B1 ScSb; PBEsol; volume: 24 Å³/atom [experimental value: volume = 25.14 Å³/atom (diffraction)]
monoclinic In2AlSc5N8 (space group P2, No. 3), (001) plane strained biaxially by -2.25%; PBEsol; volume: 11 Å³/atom
Hf2AuCuSi4 (space group P-4m2), +0.8% biaxial strain in the (110) plane; PET-MAD-S 1.6 (machine-learned potential); volume: 16 Å³/atom
WCrO6 (space group P4/mmm), -2% biaxial strain in the (001) plane; PBE; volume: 12 Å³/atom